DFT results

* Hg2SSe [P3m1], on the lattice of Cd2SSe: GGA-PBEsol (remark: without LO-TO splitting) highest phonon wavenumber at q = 0 (without LO–TO splitting) 279 cm⁻¹
* FeCo2Cu [P4/mmm]: LDA magnetic moment 1.38 μ_B/atom
* Y2ScAlO6 [P4/mmm]: GGA-PBEsol volume per atom 11.3 Å3/atom
* C16 Zr2Fe, +1.5% uniaxial strain along [100], other dimensions held: PET-OMat-S (machine-learned potential) (remark: without LO-TO splitting) highest phonon wavenumber at q = 0 (without LO–TO splitting) 211 cm⁻¹
* Ge2SeTe [Pmn2_1], +3.38% shear strain between [001] and [010]: LDA strain energy 1.471 meV atom⁻¹, shear stress 0.580 GPa, reciprocal of the direction-averaged inverse hole effective mass 0.251 m0
* Fe2Co3Ga [P4/mmm], -1.5% biaxial strain in the (100) plane: GGA-PBEsol DOS within ~0.2 eV of EF 0.544 states/eV per atom, spin polarisation in the vicinity of the Fermi level -34.65 %, max. atomic spin moment ms 2.709 μB, mean in-plane normal stress in the tension-positive convention -3.585 GPa
* LaGa2 [P6/mmm]: revPBE E_form -0.69 eV/atom; vs experiment: formation enthalpy -207.6 kJ/mol (298 K, direct synthesis calorimetry)
* MnPtNi [P3m1]: PET-OMat-S (machine-learned potential) (remark: not the ground state) modulus of rigidity (Hill average) 54.46 GPa, VRH Young's modulus 144.0 GPa, elastic constant C11 224.4 GPa, elastic constant C12 77.45 GPa, elastic constant C13 87.03 GPa, elastic constant C33 267.9 GPa